Calculated properties

At the r2SCAN level, Sc5Co2In4 (Pbam) shows a volume per atom of 19.7 Å^3/atom. At the r²SCAN+rVV10 level, La4PN2Te2 (C2/m) shows a volume per atom of 26.9 Å^3/atom. According to r2SCAN, Co2In3 (C2/m) has a volume per atom of 18.3 Å^3/atom. At the r2SCAN level, NaTl3Be2F8 (P-3m1) shows a volume per atom of 15.1 Å^3/atom. At the r2SCAN level, Ca3Cu7Zn2 (R-3m) shows a volume per atom of 16.3 Å^3/atom. At the r2SCAN level, Y3NiSi3 (Imm2) shows a volume per atom of 20.4 Å^3/atom. At the r2SCAN level, YCoIrGe2 (I-4m2) shows a volume per atom of 16.7 Å^3/atom. At the r2SCAN level, Gd4TiO4Te4 (C2/m) shows a volume per atom of 22.0 Å^3/atom. At the r2SCAN level, Ti2PTe (R3m) shows a volume per atom of 18.4 Å^3/atom. At the r2SCAN level, LiSc2SnO (P4/mmm) shows a volume per atom of 16.2 Å^3/atom. According to r2SCAN, Co7Ir3 (C2/m) has a volume per atom of 12.2 Å^3/atom. According to r2SCAN, La2Pd3InGa4 (P-4m2) has a volume per atom of 20.4 Å^3/atom. At the r2SCAN level, La3Zn2In4 (C2/m) shows a volume per atom of 27.0 Å^3/atom. At the r²SCAN+rVV10 level, C16H11Cl7CoN3 (P-1) shows a volume per atom of 12.4 Å^3/atom. At the r²SCAN+U level, Sr3Ca5Mn8O24 (P4/mmm) shows a volume per atom of 10.6 Å^3/atom. According to r2SCAN, CsRb2IrH6 (Fm-3m) has a volume per atom of 17.4 Å^3/atom. At the r²SCAN+U level, Ca2TiWO6 (P-1) shows a volume per atom of 11.7 Å^3/atom. At the r2SCAN level, Ti2Al (Pnma) shows a volume per atom of 16.6 Å^3/atom. At the r²SCAN+rVV10 level, antiperovskite Pr3InN (Pm-3m) shows a volume per atom of 25.9 Å^3/atom. Measurements on Pr3InN (Pm-3m) find a volume of 25.14 Å³/atom (diffraction). According to r²SCAN+rVV10, CdZrBr6 (P-31c) has a volume per atom of 31.0 Å^3/atom. At the r2SCAN level, Sr2Ag3 (Immm) shows a volume per atom of 27.5 Å^3/atom. According to r2SCAN, La5Ag4 (C2/m) has a volume per atom of 30.3 Å^3/atom. According to r²SCAN+rVV10, K6VP4 (P6_3mc) has a volume per atom of 30.8 Å^3/atom. According to r2SCAN, FrBrF2 (R-3m) has a volume per atom of 32.9 Å^3/atom.